Simulation summary

HSE06 hybrid DFT run on ZnBa2Si (R3m, No. 160) (remark: without LO-TO splitting) finished: ω_max(Γ) = 276 1/cm
r2SCAN meta-GGA run on ZnHf (Pm-3m, No. 221) finished: D(E) averaged from about 0.4 eV below to about 0.4 eV above EF = 0.386 states/eV per atom, highest zone-center phonon frequency of the computed cell = 217.6 1/cm
DFT (PBEsol) run on Ti2Hf (P-6m2, No. 187) (remark: doubtful: two programs disagree under PBEsol) finished: phonon-limited resistivity along the c axis at 300 K = 50.85 micro-ohm cm
AM05 run on PdMoNb2 (P4/mmm, No. 123) finished: D(E) averaged from about 0.2 eV below to about 0.2 eV above EF = 0.938 states/eV per atom, average band velocity magnitude at EF = 3.806 10⁵ m/s
r2SCAN meta-GGA run on Ti5WC3N3 (P4mm, No. 99) finished: atomic volume = 9.9 A^3/atom
DFT (PBEsol) run on K2NaTlI4 (P2/m) finished: bulk modulus = 15 GPa
HISS run on PtTe (P6_3/mmc, No. 194) finished: lowest optical-branch frequency at the BZ center (negative for an imaginary mode) = 34.75 1/cm
AM05 run on Hf2TiNbN4 (P3m1) (remark: doubtful: it includes the strain energy of another functional's geometry) finished: formation energy = -1.60 eV/atom
DFT-LDA run on AsS2 (C2/m, No. 12), fixed SbS2 cell (remark: without LO-TO splitting) finished: ω_max(Γ) = 452 1/cm
HSE06 hybrid DFT run on ZrGeO4 (zirconium germanate) (I-4m2, No. 119), fixed ZrSnO4 cell finished: calculated band gap = 3.82 eV
PET-OMat-S+D3(BJ) (machine-learned potential) run on SbN9 (R-3), at 6 GPa finished: lowest optical-branch frequency at the BZ center (negative for an imaginary mode) = 63.91 1/cm
HISS+SOC run on CuPd2Ta (I4/mmm, No. 139) finished: atomic volume = 14.4 A^3/atom
GLLB-SC run on PbHfO3 (lead hafnate) (R3m, No. 160), under biaxial strain of -2.25% in the (0001) plane finished: calculated smallest direct gap = 5.255 eV; vs experimental value: unstrained PbHfO3 (perovskite, Pbam): band gap 3.4 eV (optical measurement)
r2SCAN meta-GGA run on NiSiP (F-43m, No. 216), fixed NiAlP cell finished: net magnetization = 0.00 μ_B/atom
DFT (PBEsol) run on ordered Mg0.8Zn0.2O (I4/mmm, No. 139) finished: atomic volume = 9.4 A^3/atom
DFT (PBEsol) run on InAl4Sb4As (R3m) finished: lowest optical-branch frequency at the BZ center (negative for an imaginary mode) = 29.64 1/cm